Within mBEEF, the He$_\text{i}$ (q = 0) defect in aluminium antimonide (P4$_{2}$/mnm) (32-site supercell) is found to have a computed largest eigenvalue gap in the neighborhood of the Fermi level of 1.217 eV and a computed E$_{gap}$ (HOMO-LUMO) of 1.217 eV. Measurements on undoped AlSb (sphalerite, F-43m) find a band gap of 1.58 eV (300 K, indirect).
Within HSE, the Hf$_\text{Cd}$ defect in chalcopyrite cadmium silicon diarsenide (on 1 of 10 sublattice sites) is found to have a computed largest eigenvalue gap in the neighborhood of the Fermi level of 0.910 eV, a computed E$_{gap}$ (HOMO-LUMO) of 0.261 eV, a total magnetic moment per cell of 2 Bohr magnetons and a largest atomic spin magnetic moment of 0.718 Bohr magnetons. In the lab, undoped CdSiAs2 (chalcopyrite, I-42d) shows a band gap of 1.55 eV (298 K, direct).
The Re$_\text{Nb}$ defect in fergusonite gadolinium orthoniobate (on 1 of 4 sublattice sites) was studied in GGA-PBEsol, where its computed largest eigenvalue gap in the neighborhood of the Fermi level equals 2.141 eV and its computed E$_{gap}$ (HOMO-LUMO) equals 0.358 eV. When undoped GdNbO4 (monoclinic fergusonite, C2/c) is measured, the band gap is 4.93 eV (powder, UV-vis diffuse reflectance).
The Sc$_\text{Zr}$ defect in ZrGe$_{2}$N$_{4}$ (Cc) (on 1 of 4 sublattice sites) was studied in HSE, where its computed largest eigenvalue gap in the neighborhood of the Fermi level equals 1.342 eV, its computed E$_{gap}$ (HOMO-LUMO) equals 1.342 eV, its total magnetic moment per cell equals 1 Bohr magnetons and its largest atomic spin magnetic moment equals 0.598 Bohr magnetons.
The W$_\text{Mo}$ defect (site 1 of 2) in ordered Sr$_{0.5}$Ca$_{0.5}$MoO$_{4}$ (I-4m2) (on 1 of 8 sublattice sites) was studied in GGA-PBEsol, where its computed largest eigenvalue gap in the neighborhood of the Fermi level equals 3.889 eV and its computed E$_{gap}$ (HOMO-LUMO) equals 3.889 eV.
Within LDA, Rb2K2RhO4 (C2/m) is found to have a computed largest eigenvalue gap in the neighborhood of the Fermi level of 0.398 eV and a computed E$_{gap}$ (HOMO-LUMO) of 0.398 eV.
Within LDA, the Sb$_\text{Se}$ defect in ordered PbSe$_{0.5}$Te$_{0.5}$ (R3m) (on 1 of 7 sublattice sites) is found to have a computed largest eigenvalue gap in the neighborhood of the Fermi level of 0.699 eV and a computed E$_{gap}$ (HOMO-LUMO) of 0.000 eV. Experimentally, undoped PbSe0.5Te0.5 (alloy, Fm-3m) has a band gap of 0.3 eV (300 K, optical gap).
Ti substituting for Sn (site 1 of 2) in SnS2 (R-3m) (1 in 12) was studied in rVV10, where its computed largest eigenvalue gap in the neighborhood of the Fermi level equals 0.238 eV and its computed E$_{gap}$ (HOMO-LUMO) equals 0.238 eV. Measurements on undoped SnS2 (P-3m1) find a band gap of 2.2 eV (298 K, direct).
The Na$_\text{Hf}$ defect in hafnium(IV) silicate (I4$_{1}$/amd) (25% Na-doped) was studied in GGA-PBEsol, where its computed largest eigenvalue gap in the neighborhood of the Fermi level equals 4.769 eV and its computed E$_{gap}$ (HOMO-LUMO) equals 0.000 eV. Experimentally, undoped HfSiO4 (amorphous) has a band gap of 6.0 eV.
The In$_\text{Ti}$ defect in TiCu$_{2}$Rb$_{2}$S$_{4}$ (P4$_{2}$/mcm) (on 1 of 4 sublattice sites) was studied in HSE (remark: doubtful), where its computed largest eigenvalue gap in the neighborhood of the Fermi level equals 2.607 eV and its total magnetic moment per cell equals 1 Bohr magnetons. Measurements on undoped TiCu2Rb2S4 (P42/mcm) find a band gap of 2.19 eV (optical absorption).
bixbyite diindium trioxide was studied in GW (G₀W₀@HSE06), where its computed largest eigenvalue gap in the neighborhood of the Fermi level equals 2.693 eV and its computed E$_{gap}$ (HOMO-LUMO) equals 2.693 eV. In the lab, In2O3 (Ia-3) shows a band gap of 2.9 eV (bixbyite, direct).
Within HSE, the Xe$_\text{i}$ (q = 0) defect in PbIn$_{2}$CaCl$_{6}$ (R3) (30-site supercell) is found to have a computed largest eigenvalue gap in the neighborhood of the Fermi level of 2.914 eV and a computed E$_{gap}$ (HOMO-LUMO) of 2.914 eV.
LuLa$_{3}$BeS$_{7}$ (P6$_{3}$) was studied in SOGGA, where its computed largest eigenvalue gap in the neighborhood of the Fermi level equals 1.056 eV and its computed E$_{gap}$ (HOMO-LUMO) equals 1.056 eV.
VB2F8 (C2/m) was studied in HSE06+D3(BJ) (remark: doubtful), where its computed largest eigenvalue gap in the neighborhood of the Fermi level equals 5.138 eV.
TlCuZrSe3 (Cmcm) was studied in HSE, where its computed largest eigenvalue gap in the neighborhood of the Fermi level equals 1.051 eV and its computed E$_{gap}$ (HOMO-LUMO) equals 1.051 eV.
The C$_\text{As}$ defect in Sb$_{2}$AsS$_{2}$ (C2/m) (on 1 of 6 sublattice sites) was studied in HSE06+D3(BJ), where its computed largest eigenvalue gap in the neighborhood of the Fermi level equals 0.238 eV and its computed E$_{gap}$ (HOMO-LUMO) equals 0.000 eV.
The Cd$_\text{Ta}$ defect in Ta$_{2}$Ba$_{4}$O$_{9}$ (P6$_{3}$/m) (on 1 of 4 sublattice sites) was studied in BEEF-vdW, where its computed largest eigenvalue gap in the neighborhood of the Fermi level equals 3.327 eV and its computed E$_{gap}$ (HOMO-LUMO) equals 0.000 eV.
Within GGA-PBEsol, the Sb$_\text{Te}$ defect (site 3 of 4) in CsTe$_{4}$ (P2$_{1}$/c) (on 1 of 32 sublattice sites) is found to have a computed largest eigenvalue gap in the neighborhood of the Fermi level of 0.341 eV and a computed E$_{gap}$ (HOMO-LUMO) of 0.000 eV.
ordered Cd$_{0.125}$Hg$_{0.5}$Zn$_{0.375}$Te (Cmm2) was studied in DD-r²SCANH, where its computed largest eigenvalue gap in the neighborhood of the Fermi level equals 0.886 eV and its computed E$_{gap}$ (HOMO-LUMO) equals 0.886 eV.
Within HISS, the W$_\text{Sr}$ defect (5-fold site) in Sr$_{5}$O$_{4}$ (I4/m) (on 1 of 20 sublattice sites) is found to have a computed largest eigenvalue gap in the neighborhood of the Fermi level of 0.665 eV, a computed E$_{gap}$ (HOMO-LUMO) of 0.665 eV and a total magnetic moment per cell of 4 Bohr magnetons.
The Al$_\text{In}$ defect (site 3 of 3) in GaIn$_{6}$N$_{7}$ (I-4m2) (16.7% Al-doped) was studied in HSE, where its computed largest eigenvalue gap in the neighborhood of the Fermi level equals 1.158 eV and its computed E$_{gap}$ (HOMO-LUMO) equals 1.158 eV.
The As$_\text{P}$ defect (site 1 of 2) in In$_{2}$Ba$_{3}$P$_{4}$ (C2/c) (on 1 of 16 sublattice sites) was studied in TASK, where its computed largest eigenvalue gap in the neighborhood of the Fermi level equals 2.158 eV and its computed E$_{gap}$ (HOMO-LUMO) equals 2.158 eV.
Within HSE, chalcopyrite ZnSnAs2 (I-42d) is found to have a computed largest eigenvalue gap in the neighborhood of the Fermi level of 0.671 eV and a computed E$_{gap}$ (HOMO-LUMO) of 0.671 eV. When it is measured, the band gap is 0.7 eV.
The K$_\text{Na}$ defect (next to 3 As, 1 Li and 2 Na) in ordered CsNa$_{1.5}$Li$_{0.5}$As (Pm) (on 1 of 12 sublattice sites) was studied in HISS, where its computed largest eigenvalue gap in the neighborhood of the Fermi level equals 1.157 eV and its computed E$_{gap}$ (HOMO-LUMO) equals 1.157 eV.